rock-salt CaO (Fm-3m) by DFT-r2SCAN -> average volume per atom 13.9 A^3/atom [experimental value: volume = 13.95 Å³/atom (298 K, diffraction)]
In-Ir-Au compound In3IrAu2 (P4/mmm, tetragonal) by DFT-r2SCAN -> average volume per atom 18.9 A^3/atom
FePdNi2B2 (Fmm2) by DFT-PBEsol (remark: not the ground state) -> average volume per atom 9.4 A^3/atom
α-silver gallium oxide (R-3m, rhombohedral), -1% strain applied along the [0001] axis by PET-MAD-S 1.6 (machine-learned potential) -> average volume per atom 11.9 A^3/atom [experimental value: unstrained AgGaO2 (Pna21): volume = 13.59 Å³/atom (293 K, diffraction)]
chalcopyrite silver indium selenide by SevenNet-l3i5 (machine-learned potential) -> average volume per atom 29.0 A^3/atom [experimental value: volume = 27.27 Å³/atom (diffraction)]
Au-Ag-In-Sn compound AuAgIn3Sn (Pmm2, orthorhombic), at 4.5 gigapascals by DFT-r2SCAN -> average volume per atom 22.8 A^3/atom
ordered ZnS0.5Se0.5 (P-4m2, tetragonal), +0.8% (001) biaxial strain by LAK -> average volume per atom 22.1 A^3/atom
delafossite AgAlO2 (R-3m) by PBEsol+D3(BJ) -> average volume per atom 10.8 A^3/atom [experimental value: AgAlO2 (P63/mmc): volume = 11.09 Å³/atom (diffraction)]